DFT results

| compound | symmetry | system | expt. | functional | remark | average volume per atom [Å^3/atom] |
|---|---|---|---|---|---|---|
| MgNd intermetallic | No. 123 | +1% biaxial strain in the (001) plane | unstrained MgNd (Pm-3m): volume = 28.76 Å³/atom (diffraction) | DFT (PBEsol) | doubtful: the cell may not be fully relaxed | 29.3 |
| K2SnWO6 | Fm-3m | - | - | PET-OMat-S (machine-learned potential) | - | 13.2 |
| KMgSb | P4/nmm | - | volume = 31.65 Å³/atom (diffraction) | LAK | - | 32.3 |
| Pd3TeSe5 | No. 156 | - | - | PBE+D3(BJ) | - | 20.0 |
| Ba2BiSbS6 | No. 12 | - | - | SevenNet-0 (machine-learned potential) | - | 27.6 |
| magnesium cadmium zinc oxide (Mg2CdZnO4) | No. 123 | -2% biaxial strain in the (110) plane | - | MACE-MPA-0 (machine-learned potential) | - | 10.8 |
| AlCu intermetallic | No. 123 | +0.75% biaxial strain in the (001) plane | unstrained AlCu (C2/m): volume = 14.03 Å³/atom (diffraction) | DFT (r2SCAN) | - | 13.2 |
| HgRuP2 | R3m | at 3 GPa | - | SevenNet-l3i5 (machine-learned potential) | - | 20.0 |